First-principles data

Q: What does PBEsol give for Ru$_2$CuAl [I$\bar{4}$m2, no. 119]?
A: The ΔE$_f$ is -0.08 eV atom⁻¹.

Task: estimate the PBE+D4 result for cubic aluminum arsenide.
Answer: mean atomic volume 22.8 Å^3/atom
In the lab, it shows a volume of 22.67 Å³/atom (diffraction).

Q: What does PET-MAD-S 1.6 (machine-learned potential) give for potassium (K) [Im$\bar{3}$m, no. 229] (3 GPa)?
A: The mean atomic volume is 49.5 Å^3/atom.
In the lab, K (Im-3m) at ambient pressure shows a volume of 75.62 Å³/atom (diffraction).

Q: What does HSE06@PBE give for potassium fluoride (KF) [Fm$\bar{3}$m, no. 225]?
A: The calculated band gap is 8.41 eV.
Experiment gives it a band gap of 10.9 eV (rocksalt, 80 K, direct, Γ15(3/2)-Γ1 interband threshold, optical absorption).

Q: What does r2SCAN give for Zr$_2$CN [R$\bar{3}$m, no. 166]?
A: The ρ$_{ab}$ (phonon-limited, 300 K) is 12.60 μΩ·cm, the phonon-induced electrical resistivity in the c direction at 300 K is 13.23 μΩ·cm, the dimensionless electron–phonon coupling λ$_{el}$-ph is 0.489 and the electron mean free path (EMFP) at 300 K is 8.668 nm.

Task: estimate the PBEsol result for Ga2AlP3 [P3m1].
Answer: mean atomic volume 20.2 Å^3/atom

Task: estimate the PBE0@PBE result for BeZnS$_2$ [P3m1, no. 156] (uniaxial ε_[0001] = +2%, ε$_⊥$ = 0).
Answer: calculated E$_g$ (direct) 4.992 eV

Task: estimate the r2SCAN result for Li2PtSb [F-43m].
Answer: density of states within about 0.2 eV of the Fermi energy 0.295 states/eV per atom and average Fermi velocity 8.561 10⁵ m/s